At the rev-vdW-DF2 level, alpha-SnO (P4/nmm) shows a volume per atom of 17.9 A^3/atom. As measured, it has a volume of 17.48 Å³/atom (diffraction).

According to PET-OMat-S (machine-learned potential), Sc2BN3 (P3m1) has a volume per atom of 12.0 A^3/atom.

At the MACE-MPA-0 (machine-learned potential) level, ordered W0.5Mo0.5N (P3m1) shows a volume per atom of 11.8 A^3/atom.

According to PBEsol, BiGaS3 (R3c) (at 0.5 GPa) has a volume per atom of 21.7 A^3/atom.